{"formula": "cubic CO2", "sg": "Fm-3m", "xc": "HISS", "remark": "doubtful: it includes the strain energy of another functional's geometry", "ΔE (vs. R-3c phase) [meV/atom]": 4666}
{"formula": "tetragonal VFe", "sg": "P4/mmm", "xc": "DFT-LDA", "electronic DOS in a window of about ±0.2 eV centered on the Fermi energy [states/eV per atom]": 1.521, "average Fermi velocity [10⁵ m/s]": 2.555, "spin polarization around the Fermi energy [%]": 55.23, "largest atomic spin magnetic moment [μ_B]": 0.668, "expt.": "VFe (Pm-3m): ordered moment = 0.9 μB (for Fe, ordered alloy, sublattice average, slight atomic disorder, neutron diffraction)"}
{"formula": "monoclinic K2Ag3Br5", "sg": "C2/m", "xc": "TPSS", "remark": "doubtful: it includes the strain energy of another functional's geometry", "formation enthalpy [eV/atom]": -0.92}
{"formula": "Sc4AuCu2Ga", "sg": "R-3m", "xc": "DFT-LDA", "electronic DOS in a window of about ±0.2 eV centered on the Fermi energy [states/eV per atom]": 0.826}
{"formula": "orthorhombic Sr3TaN3", "sg": "Cmcm", "xc": "DFT (PBEsol)", "remark": "doubtful", "m_h* (harmonic average over directions) [mₑ]": 1.319}
{"formula": "WReSeS3", "case": "sheet, +2% uniaxial strain along a shortest lattice vector, other dimensions held", "xc": "r2SCAN meta-GGA", "remark": "doubtful", "workfunction [eV]": 4.10}
{"formula": "orthorhombic TiW2Al6", "sg": "C222", "xc": "EAM (force field)", "remark": "doubtful: it relaxed to a cell whose proportions differ from the given one's by over 8%", "volume [A^3/atom]": 17.5}
{"formula": "cubic NbCo3Te4", "sg": "P-43m", "xc": "SG4", "bulk modulus B_0 [GPa]": 60}
{"formula": "hexagonal MnNiGe", "sg": "P63/mmc", "xc": "r2SCAN meta-GGA", "magnetic moment per atom [Bohr magnetons per atom]": 1.29}
{"formula": "Fe2CrCSn", "sg": "P4/mmm", "case": "-1% biaxial strain in the (001) plane", "xc": "HSE06 hybrid DFT", "calculated energy gap [eV]": 0.00}
{"formula": "orthorhombic LaNi2Ge", "sg": "Cmcm", "case": "+1.6% (001) biaxial strain", "xc": "HSE06 hybrid DFT", "calculated energy gap [eV]": 0.00}
{"formula": "FeB", "sg": "Cmcm", "case": "+1.5% uniaxial strain along [010]", "xc": "DFT (PBEsol)", "volume [A^3/atom]": 7.8, "expt.": "unstrained FeB (Pnma): volume = 8.23 Å³/atom (300 K, diffraction)"}